First-principles data

BaZnBO3F in P-6, No. 174 (+1% equibiaxial strain in (11-20)) was studied in r2SCAN meta-GGA, where its V/N equals 13.8 Å³ per atom. Experimentally, unstrained BaZnBO3F (P-6) has a volume of 13.59 Å³/atom (diffraction).
Within r2SCAN meta-GGA, InAl5PAs5 in Pmm2, No. 25 (at a pressure of 8 GPa) is found to have a V/N of 21.3 Å³ per atom.
Within vdW-DF3-opt1, Sr2HfO4 in Pbam, No. 55 (+1.5% equibiaxial strain in (001)) is found to have a V/N of 15.0 Å³ per atom.
Within DFT-LDA, InAl3Se4 in P6_3mc, No. 186 is found to have a V/N of 25.0 Å³ per atom.
Within HSE06 hybrid DFT, MgLi5 in P-62m, No. 189 is found to have a V/N of 20.5 Å³ per atom.
Within r2SCAN meta-GGA, CuZnGa in P-62m, No. 189 is found to have a V/N of 13.8 Å³ per atom.
Within HSE06 hybrid DFT, Mn2CoZn in P4mm, No. 99 is found to have a V/N of 15.5 Å³ per atom.
BaSrTiS4 in P2_1/m, No. 11 was studied in HSE06 hybrid DFT, where its V/N equals 27.4 Å³ per atom.
Within SevenNet-0+D3(BJ) (machine-learned potential), BiTeF in P3m1, No. 156 (remark: doubtful: it relaxed to a cell whose proportions differ from the given one's by over 8%) is found to have a V/N of 24.5 Å³ per atom.
Within HSE06 hybrid DFT, ScZrTi2As2 in I4mm, No. 107 is found to have a V/N of 17.6 Å³ per atom.
SnGe5 in Cm, No. 8 was studied in GFN1-xTB (tight binding), where its V/N equals 25.6 Å³ per atom.
Within r2SCAN meta-GGA, BaIn2Te4 in Cccm, No. 66 is found to have a V/N of 39.0 Å³ per atom.